Task: estimate the r²SCAN result for PrCuSn [P6_3mc].
Answer: volume 23.8 Å³/atom

Q: What does r²SCAN give for Cs2NaInF6 [Fm-3m]?
A: The volume is 17.5 Å³/atom.
Experiment gives it a volume of 17.65 Å³/atom (diffraction).

Q: What does r²SCAN give for Ti4C2ON [R-3m]?
A: The volume is 9.9 Å³/atom.

Q: What does r²SCAN give for V15P64S [C2]?
A: The volume is 16.8 Å³/atom.

Q: What does r²SCAN give for Ac2RuO6 [P2_1/c]?
A: The volume is 15.6 Å³/atom.

Task: estimate the r²SCAN+rVV10 result for Zn2As2O7 [C2/m].
Answer: volume 11.8 Å³/atom
Experiment gives Zn2As2O7 (C2/c) a volume of 12.13 Å³/atom (240 K, diffraction).

Q: What does HSEsol give for PbMg16Cd7Te8Se16 [Pm]?
A: The volume is 28.9 Å³/atom.

Task: estimate the r²SCAN+U result for Mg2MnSbO6 [P1].
Answer: volume 10.6 Å³/atom

Task: estimate the r²SCAN+rVV10 result for MnB11S12O54 [P1].
Answer: volume 10.8 Å³/atom

Q: What does r²SCAN give for LaRu2SiC [Cmcm] (NM calculation)?
A: The volume is 16.1 Å³/atom.

Q: What does r²SCAN+rVV10 give for AlSiTe [R-3m]?
A: The volume is 27.2 Å³/atom.

Q: What does r²SCAN+U give for LiCrMo2O8 [P-1]?
A: The volume is 13.0 Å³/atom.

Task: estimate the r²SCAN+rVV10 result for CeScSb [I4/mmm].
Answer: volume 27.9 Å³/atom

Q: What does HSE give for K3Tl(TeO3)2 [P-3]?
A: The volume is 21.2 Å³/atom.

Task: estimate the r²SCAN+rVV10 result for K3OBr [Pm-3m].
Answer: volume 27.3 Å³/atom

Task: estimate the r²SCAN+rVV10 result for CaMg12 [I4/mmm].
Answer: volume 24.2 Å³/atom

Task: estimate the r²SCAN result for L21 LaCu2In (NM calculation).
Answer: volume 20.1 Å³/atom
In experiments on LaCu2In (Fm-3m), the volume is 20.14 Å³/atom (diffraction).

Q: What does r²SCAN+rVV10 give for DyBiSe3 [Pnma]?
A: The volume is 26.1 Å³/atom.

Q: What does HSE give for AgNO3 [R-3c]?
A: The volume is 13.9 Å³/atom.
As measured, AgNO3 (Pbca) has a volume of 12.97 Å³/atom (diffraction).

Task: estimate the HSE result for Y4Cu4W7TeO32 [P1].
Answer: volume 12.5 Å³/atom

Q: What does r²SCAN give for Tl2Cu2GeTe4 [Ibam]?
A: The volume is 29.2 Å³/atom.

Q: What does r²SCAN give for orthorhombic CaZrO3?
A: The volume is 12.9 Å³/atom.
In experiments on it, the volume is 12.87 Å³/atom (diffraction).

Q: What does r²SCAN give for Cu2Al2TeSe3 [C2]?
A: The volume is 22.9 Å³/atom.

Task: estimate the r²SCAN+rVV10 result for Sr2CuIn3 [Cm].
Answer: volume 27.0 Å³/atom